First-principles data

Compound; Space group; System; Theory; Remark; Result; lab value
AlGaIn₄N₆; Cm; -2% uniaxial strain along [001]; PBEsol; -; "lattice constant a 12.55 Å; lattice constant b 3.414 Å; lattice constant c 7.973 Å; density 6.426 g/cm³; mean distance to the nearest neighbour 2.027 Å; shortest distance from N to its first shell of neighbours 1.909 Å"; -
CuF₂; -; ultrathin sheet; r2SCAN; -; "lattice constant a 3.362 Å; lattice constant b 5.214 Å; mean distance to the nearest neighbour 1.912 Å; height between the outermost atoms 1.880 Å; shortest distance from F to its first shell of neighbours 1.912 Å; longest distance from F to its first shell of neighbours 1.919 Å"; -
Sn₃CuO₄; -; ultrathin sheet; PBEsol; -; "lattice constant a 5.351 Å; mean distance to the nearest neighbour 2.040 Å; height between the outermost atoms 2.392 Å; shortest distance from Cu to its first shell of neighbours 1.923 Å; longest distance from Cu to its first shell of neighbours 1.923 Å"; -
Al₂Pd; Fm3̄m; -; PBE; -; "lattice constant a 5.944 Å; density 5.074 g/cm³; mean distance to the nearest neighbour 2.574 Å"; -
Mn₂SeSO₈; Amm2; +1% biaxial strain in the (001) plane; r2SCAN; -; "lattice constant a 6.852 Å; lattice constant b 5.498 Å; lattice constant c 8.095 Å; density 3.800 g/cm³; mean distance to the nearest neighbour 1.650 Å; shortest distance from Se to its first shell of neighbours 1.638 Å"; -
Ni₂EuGe₂; I4/mmm; -1% uniaxial strain along [110]; PBE; -; "lattice constant a 4.121 Å; lattice constant c 10.10 Å; density 8.033 g/cm³; mean distance to the nearest neighbour 2.538 Å; shortest distance from Eu to its first shell of neighbours 3.191 Å; longest distance from Eu to its first shell of neighbours 3.258 Å"; unstrained Ni2EuGe2 (CeGa2Al2 (BaAl4) type, I4/mmm): a = 4.14, c = 10.1 Å (X-ray diffraction)
ordered Sc₀.₇₅Al₀.₂₅N; P2₁/m; -2.4% biaxial strain in the (001) plane; r2SCAN; -; "lattice constant a 5.272 Å; lattice constant b 3.038 Å; lattice constant c 10.40 Å; density 4.401 g/cm³; mean distance to the nearest neighbour 2.142 Å; shortest distance from Al to its first shell of neighbours 2.069 Å"; -
Ni₃CoB₂; Fmm2; -; PBE; -; "lattice constant a 4.236 Å; lattice constant b 7.038 Å; lattice constant c 7.043 Å; density 8.119 g/cm³; mean distance to the nearest neighbour 2.124 Å; shortest distance from Co to its first shell of neighbours 2.124 Å"; -
HfW2TiSi4; Pm; +1% biaxial strain in the (001) plane; PBEsol; -; "lattice constant a 4.918 Å; lattice constant b 4.054 Å; lattice constant c 6.032 Å; density 9.756 g/cm³; mean distance to the nearest neighbour 2.551 Å; shortest distance from Ti to its first shell of neighbours 2.616 Å"; -
CdI2-type MgI2; P-3m1; -1.6% biaxial strain in the (0001) plane; r2SCAN+D3(BJ); -; "lattice constant a 4.087 Å; lattice constant c 6.962 Å; density 4.585 g/cm³; mean distance to the nearest neighbour 2.902 Å; shortest distance from Mg to its first shell of neighbours 2.902 Å; longest distance from Mg to its first shell of neighbours 2.902 Å"; "unstrained MgI2 (P-3m1): density 4.43 g/cm³ (observed density); unstrained MgI2 (hexagonal, P-3m1): a = 4.148, c = 6.894 Å"
BiSb₃Se₂Te₄; R3m; +2% biaxial strain in the (0001) plane; PBE+D3(BJ); -; "lattice constant a 4.302 Å; lattice constant c 57.36 Å; density 6.732 g/cm³; mean distance to the nearest neighbour 3.004 Å; shortest distance from Bi to its first shell of neighbours 3.050 Å; longest distance from Bi to its first shell of neighbours 3.101 Å"; -
Ge₂Ga₂Te₅; P3̄m1; -2% biaxial strain in the (0001) plane; rev-vdW-DF2; -; "lattice constant a 4.039 Å; lattice constant c 16.94 Å; density 6.400 g/cm³; mean distance to the nearest neighbour 2.820 Å; shortest distance from Ga to its first shell of neighbours 2.722 Å; longest distance from Ga to its first shell of neighbours 3.073 Å"; -
beta-GeBr₄; -; at 3 GPa; r2SCAN+D3(BJ); -; "lattice constant a 9.457 Å; lattice constant b 6.351 Å; lattice constant c 9.533 Å; density 4.642 g/cm³; mean distance to the nearest neighbour 2.269 Å; shortest distance from Br to its first shell of neighbours 2.266 Å"; GeBr4 (P21/c): a = 10.183, b = 6.779, c = 10.292 Å (single crystal, 93 K, single-crystal X-ray diffraction, on the paper's own axes)
TaFeCaPbO₆; F4̄3m; at 9 GPa; PBE; doubtful; "lattice constant a 7.703 Å; density 8.428 g/cm³; mean distance to the nearest neighbour 2.060 Å; shortest distance from O to its first shell of neighbours 1.883 Å; longest distance from O to its first shell of neighbours 1.969 Å; change in volume -4.395 %"; -
VHfO₄; Cmmm; -3% biaxial strain in the (001) plane; PBEsol; -; "lattice constant a 6.331 Å; lattice constant b 6.392 Å; lattice constant c 3.161 Å; density 7.619 g/cm³; mean distance to the nearest neighbour 1.922 Å; shortest distance from V to its first shell of neighbours 1.857 Å"; -
cryolite-type ScNa₃F₆; -; -; r2SCAN; -; "lattice constant a 5.516 Å; lattice constant b 5.782 Å; lattice constant c 9.643 Å; density 2.958 g/cm³; mean distance to the nearest neighbour 2.090 Å; β of the conventional cell 123.7 °"; a = 5.602 Å (diffraction, on the paper's own axes), density 2.87 g/cm³ (β, X-ray density, X-ray diffraction)